Crystal & Space group & Theory & Result & experiment \\
\hline
minrecordite (CaZn(CO$_3$)$_2$) & - & Boltzmann equation in r2SCAN & fraction of the phonon thermal conductivity carried by interband tunneling at 300 K (r2SCAN BTE) 10.15 %; max/min LTC anisotropy at 300 K (DFT-r2SCAN + BTE) 1.17; lattice thermal conductivity along the least conductive direction at 300 K (BTE, r2SCAN) 3.87 W/(m K); mean relative spectral width of the phonon modes at 300 K from Boltzmann transport theory at the r²SCAN level 2.86 %; avg. lattice thermal conductivity (LTC) at 300 K with the r2SCAN meta-GGA 4.3 W/(m K) & - \\
rhombohedral K$_3$SbSe$_4$ (potassium tetraselenoantimonate) & R3c & Boltzmann equation in r2SCAN+rVV10 & fraction of the phonon thermal conductivity carried by interband tunneling at 300 K (r2SCAN BTE) 47.98 %; max/min LTC anisotropy at 300 K (DFT-r2SCAN + BTE) 1.10; lattice thermal conductivity along the least conductive direction at 300 K (BTE, r2SCAN) 0.32 W/(m K); mean relative spectral width of the phonon modes at 300 K from Boltzmann transport theory at the r²SCAN level 6.55 %; average κ$_{lat}$ (r2SCAN+vdW, 300 K) 0.30 W/(m K) & - \\
c-boron arsenide & - & Boltzmann equation in r2SCAN & fraction of the phonon thermal conductivity carried by interband tunneling at 300 K (r2SCAN BTE) 0.04 %; max/min LTC anisotropy at 300 K (DFT-r2SCAN + BTE) 1.00; r2SCAN phonon thermal conductivity κ$_{ph}$ in the direction of poorest heat conduction at 300 K 1408.40 W/(m K); mean relative spectral width of the phonon modes at 300 K from Boltzmann transport theory at the r²SCAN level 0.03 %; average lattice thermal conductivity at 300 K from the Boltzmann transport equation with r2SCAN 1408.43 W/(m K) & thermal conductivity = 11.4 W/(cm K) (zincblende) \\
calcite-type GaBO3 & R-3c & Boltzmann equation in r2SCAN & fraction of the phonon thermal conductivity carried by interband tunneling at 300 K (r2SCAN BTE) 2.10 %; max/min LTC anisotropy at 300 K (DFT-r2SCAN + BTE) 1.03; r2SCAN phonon thermal conductivity κ$_{ph}$ in the direction of poorest heat conduction at 300 K 16.91 W/(m K); mean relative spectral width of the phonon modes at 300 K from Boltzmann transport theory at the r²SCAN level 1.09 %; average lattice thermal conductivity at 300 K from the Boltzmann transport equation with r2SCAN 17.10 W/(m K) & - \\
orthorhombic ScInTe$_3$ & Cmc2$_1$ & Boltzmann equation in r2SCAN+rVV10 & fraction of the phonon thermal conductivity carried by interband tunneling at 300 K (r2SCAN BTE) 2.32 %; lattice thermal conductivity along the least conductive direction at 300 K (BTE, r2SCAN) 0.65 W/(m K); mean relative spectral width of the phonon modes at 300 K from Boltzmann transport theory at the r²SCAN level 1.72 % & - \\
NaYSiO4 & Pnma & Boltzmann equation in r2SCAN & fraction of the phonon thermal conductivity carried by interband tunneling at 300 K (r2SCAN BTE) 6.52 %; max/min LTC anisotropy at 300 K (DFT-r2SCAN + BTE) 1.41; r2SCAN phonon thermal conductivity κ$_{ph}$ in the direction of poorest heat conduction at 300 K 4.54 W/(m K); mean relative spectral width of the phonon modes at 300 K from Boltzmann transport theory at the r²SCAN level 1.58 %; average lattice thermal conductivity at 300 K from the Boltzmann transport equation with r2SCAN 5.48 W/(m K) & - \\
cubic ordered Cd$_{0.25}$Zn$_{0.75}$S & P-43m & Boltzmann equation in r2SCAN & fraction of the phonon thermal conductivity carried by interband tunneling at 300 K (r2SCAN BTE) 1.22 %; max/min LTC anisotropy at 300 K (DFT-r2SCAN + BTE) 1.00; lattice thermal conductivity along the least conductive direction at 300 K (BTE, r2SCAN) 14.98 W/(m K); mean relative phonon linewidth at 300 K (r2SCAN) 1.5 %; average lattice thermal conductivity at 300 K from the Boltzmann transport equation with r2SCAN 14.98 W/(m K) & - \\
monoclinic ordered CuGaSe$_{1.5}$S$_{0.5}$ & C2 & Boltzmann equation in r2SCAN & fraction of the phonon thermal conductivity carried by interband tunneling at 300 K (r2SCAN BTE) 1.00 %; max/min LTC anisotropy at 300 K (DFT-r2SCAN + BTE) 1.11; lattice thermal conductivity along the least conductive direction at 300 K (BTE, r2SCAN) 6.76 W/(m K); mean relative spectral width of the phonon modes at 300 K from Boltzmann transport theory at the r²SCAN level 2.10 %; avg. lattice thermal conductivity (LTC) at 300 K with the r2SCAN meta-GGA 7.02 W/(m K) & - \\
tetragonal ordered In$_{0.5}$Al$_{0.5}$Sb & P-4m2 & Boltzmann equation in r2SCAN & fraction of the phonon thermal conductivity carried by interband tunneling at 300 K (r2SCAN BTE) 0.21 %; max/min LTC anisotropy at 300 K (DFT-r2SCAN + BTE) 1.29; lattice thermal conductivity along the least conductive direction at 300 K (BTE, r2SCAN) 14.25 W/(m K); mean relative spectral width of the phonon modes at 300 K from Boltzmann transport theory at the r²SCAN level 0.51 %; average lattice thermal conductivity at 300 K from the Boltzmann transport equation with r2SCAN 17.05 W/(m K) & - \\
Ga4GeAs2Se & I-42m & Boltzmann equation in r2SCAN+rVV10 & fraction of the phonon thermal conductivity carried by interband tunneling at 300 K (r2SCAN BTE) 1.31 %; max/min LTC anisotropy at 300 K (DFT-r2SCAN + BTE) 1.13; lattice thermal conductivity along the least conductive direction at 300 K (BTE, r2SCAN) 15.57 W/(m K); mean relative spectral width of the phonon modes at 300 K from Boltzmann transport theory at the r²SCAN level 0.69 %; average lattice thermal conductivity at 300 K from the Boltzmann transport equation with r2SCAN 16.87 W/(m K) & - \\
rhombohedral ZnIn$_2$SnO$_6$ & R3 & Boltzmann equation in r2SCAN & fraction of the phonon thermal conductivity carried by interband tunneling at 300 K (r2SCAN BTE) 4.27 %; max/min LTC anisotropy at 300 K (DFT-r2SCAN + BTE) 1.06; lattice thermal conductivity along the least conductive direction at 300 K (BTE, r2SCAN) 6.73 W/(m K); mean relative spectral width of the phonon modes at 300 K from Boltzmann transport theory at the r²SCAN level 2.08 %; avg. lattice thermal conductivity (LTC) at 300 K with the r2SCAN meta-GGA 7 W/(m K) & - \\
tetragonal ordered Mg$_{0.5}$Zn$_{0.5}$O & I-42d & Boltzmann equation in r2SCAN & fraction of the phonon thermal conductivity carried by interband tunneling at 300 K (r2SCAN BTE) 1.00 %; max/min LTC anisotropy at 300 K (DFT-r2SCAN + BTE) 1.06; lattice thermal conductivity along the least conductive direction at 300 K (BTE, r2SCAN) 28.84 W/(m K); mean relative spectral width of the phonon modes at 300 K from Boltzmann transport theory at the r²SCAN level 0.80 %; avg. lattice thermal conductivity (LTC) at 300 K with the r2SCAN meta-GGA 29.4 W/(m K) & - \\
orthorhombic CsLuCdTe$_3$ & Cmcm & Boltzmann equation in r2SCAN+rVV10 & fraction of the phonon thermal conductivity carried by interband tunneling at 300 K (r2SCAN BTE) 6.35 %; max/min LTC anisotropy at 300 K (DFT-r2SCAN + BTE) 3.55; lattice thermal conductivity along the least conductive direction at 300 K (BTE, r2SCAN) 0.47 W/(m K); mean relative spectral width of the phonon modes at 300 K from Boltzmann transport theory at the r²SCAN level 2.02 %; average lattice thermal conductivity at 300 K from the Boltzmann transport equation with r2SCAN 1.11 W/(m K); mean phonon thermal conductivity κ$_{ph}$ at 300 K and 20 nm grain size calculated using r2SCAN with van der Waals corrections 0.628 W/(m K) & - \\
tetragonal Ag$_2$ZnGeTe$_4$ & I-4 & Boltzmann equation in r2SCAN+rVV10 & fraction of the phonon thermal conductivity carried by interband tunneling at 300 K (r2SCAN BTE) 7.48 %; max/min LTC anisotropy at 300 K (DFT-r2SCAN + BTE) 1.07; lattice thermal conductivity along the least conductive direction at 300 K (BTE, r2SCAN) 1.16 W/(m K); mean relative spectral width of the phonon modes at 300 K from Boltzmann transport theory at the r²SCAN level 3.99 %; average κ$_{lat}$ (r2SCAN+vdW, 300 K) 1.2 W/(m K) & - \\
orthorhombic NaAl$_5$Ti$_2$O$_{12}$ & Pbam & Boltzmann equation in r2SCAN & fraction of the phonon thermal conductivity carried by interband tunneling at 300 K (r2SCAN BTE) 9.99 %; max/min LTC anisotropy at 300 K (DFT-r2SCAN + BTE) 4.17; lattice thermal conductivity along the least conductive direction at 300 K (BTE, r2SCAN) 4.05 W/(m K); mean relative spectral width of the phonon modes at 300 K from Boltzmann transport theory at the r²SCAN level 1.73 %; avg. lattice thermal conductivity (LTC) at 300 K with the r2SCAN meta-GGA 8.56 W/(m K) & - \\
rhombohedral ordered ZnSe$_{0.8}$S$_{0.2}$ & R3m & Boltzmann equation in r2SCAN & fraction of the phonon thermal conductivity carried by interband tunneling at 300 K (r2SCAN BTE) 1.21 %; max/min LTC anisotropy at 300 K (DFT-r2SCAN + BTE) 1.18; lattice thermal conductivity along the least conductive direction at 300 K (BTE, r2SCAN) 13.30 W/(m K); mean relative spectral width of the phonon modes at 300 K from Boltzmann transport theory at the r²SCAN level 1.31 %; average lattice thermal conductivity at 300 K from the Boltzmann transport equation with r2SCAN 14.91 W/(m K); mean phonon thermal conductivity κ$_{ph}$ at 300 K and 20 nm grain size calculated with the r2SCAN functional 3.03 W/(m K) & - \\
monoclinic CoAs$_2$ (cobalt diarsenide) & P2$_1$/c & Boltzmann equation in r2SCAN & fraction of the phonon thermal conductivity carried by interband tunneling at 300 K (r2SCAN BTE) 0.58 %; max/min LTC anisotropy at 300 K (DFT-r2SCAN + BTE) 1.44; lattice thermal conductivity along the least conductive direction at 300 K (BTE, r2SCAN) 21.59 W/(m K); mean relative spectral width of the phonon modes at 300 K from Boltzmann transport theory at the r²SCAN level 0.28 %; avg. lattice thermal conductivity (LTC) at 300 K with the r2SCAN meta-GGA 27.8 W/(m K) & thermal conductivity = 11.7 W/(m K) (polycrystal, 300 K, total thermal conductivity) \\
tetragonal CaBe$_2$N$_2$ & I4/mcm & Boltzmann equation in r2SCAN & fraction of the phonon thermal conductivity carried by interband tunneling at 300 K (r2SCAN BTE) 2.89 %; max/min LTC anisotropy at 300 K (DFT-r2SCAN + BTE) 2.44; lattice thermal conductivity along the least conductive direction at 300 K (BTE, r2SCAN) 7.93 W/(m K); mean relative spectral width of the phonon modes at 300 K from Boltzmann transport theory at the r²SCAN level 1.13 %; avg. lattice thermal conductivity (LTC) at 300 K with the r2SCAN meta-GGA 15.52 W/(m K) & - \\
orthorhombic Cu$_2$CdSiTe$_2$Se$_2$ & Fmm2 & Boltzmann equation in r2SCAN+rVV10 & fraction of the phonon thermal conductivity carried by interband tunneling at 300 K (r2SCAN BTE) 3.27 %; max/min LTC anisotropy at 300 K (DFT-r2SCAN + BTE) 1.23; lattice thermal conductivity along the least conductive direction at 300 K (BTE, r2SCAN) 2.79 W/(m K); mean relative spectral width of the phonon modes at 300 K from Boltzmann transport theory at the r²SCAN level 2.83 %; average lattice thermal conductivity at 300 K from the Boltzmann transport equation with r2SCAN 3.19 W/(m K) & - \\
orthorhombic SrZnO$_2$ (strontium zinc oxide) & Pnma & Boltzmann equation in r2SCAN & fraction of the phonon thermal conductivity carried by interband tunneling at 300 K (r2SCAN BTE) 6.30 %; max/min LTC anisotropy at 300 K (DFT-r2SCAN + BTE) 1.66; lattice thermal conductivity along the least conductive direction at 300 K (BTE, r2SCAN) 3.90 W/(m K); mean relative spectral width of the phonon modes at 300 K from Boltzmann transport theory at the r²SCAN level 2.70 %; avg. lattice thermal conductivity (LTC) at 300 K with the r2SCAN meta-GGA 5.22 W/(m K) & - \\
trigonal AlSiCN & P3m1 & Boltzmann equation in r2SCAN+rVV10 & fraction of the phonon thermal conductivity carried by interband tunneling at 300 K (r2SCAN BTE) 0.02 %; max/min LTC anisotropy at 300 K (DFT-r2SCAN + BTE) 1.45; lattice thermal conductivity along the least conductive direction at 300 K (BTE, r2SCAN) 237.84 W/(m K); mean relative spectral width of the phonon modes at 300 K from Boltzmann transport theory at the r²SCAN level 0.18 %; average κ$_{lat}$ (r2SCAN+vdW, 300 K) 309.4 W/(m K) & - \\
orthorhombic RbAuSe & Cmcm & Boltzmann equation in r2SCAN+rVV10 & fraction of the phonon thermal conductivity carried by interband tunneling at 300 K (r2SCAN BTE) 9.79 %; max/min LTC anisotropy at 300 K (DFT-r2SCAN + BTE) 3.29; lattice thermal conductivity along the least conductive direction at 300 K (BTE, r2SCAN) 0.46 W/(m K); mean relative spectral width of the phonon modes at 300 K from Boltzmann transport theory at the r²SCAN level 5.47 %; average κ$_{lat}$ (r2SCAN+vdW, 300 K) 0.90 W/(m K) & - \\
Bi3ScSe6 & P21/m & Boltzmann equation in r2SCAN+rVV10 & fraction of the phonon thermal conductivity carried by interband tunneling at 300 K (r2SCAN BTE) 37.91 %; max/min LTC anisotropy at 300 K (DFT-r2SCAN + BTE) 2.42; lattice thermal conductivity along the least conductive direction at 300 K (BTE, r2SCAN) 0.39 W/(m K); mean relative spectral width of the phonon modes at 300 K from Boltzmann transport theory at the r²SCAN level 6.24 %; average lattice thermal conductivity at 300 K from the Boltzmann transport equation with r2SCAN 0.63 W/(m K) & - \\
La2MgPtO6 & P21/c & Boltzmann equation in r2SCAN & fraction of the phonon thermal conductivity carried by interband tunneling at 300 K (r2SCAN BTE) 7.07 %; max/min LTC anisotropy at 300 K (DFT-r2SCAN + BTE) 1.29; lattice thermal conductivity along the least conductive direction at 300 K (BTE, r2SCAN) 4.27 W/(m K); mean relative spectral width of the phonon modes at 300 K from Boltzmann transport theory at the r²SCAN level 2.23 %; average lattice thermal conductivity at 300 K from the Boltzmann transport equation with r2SCAN 5.01 W/(m K) & - \\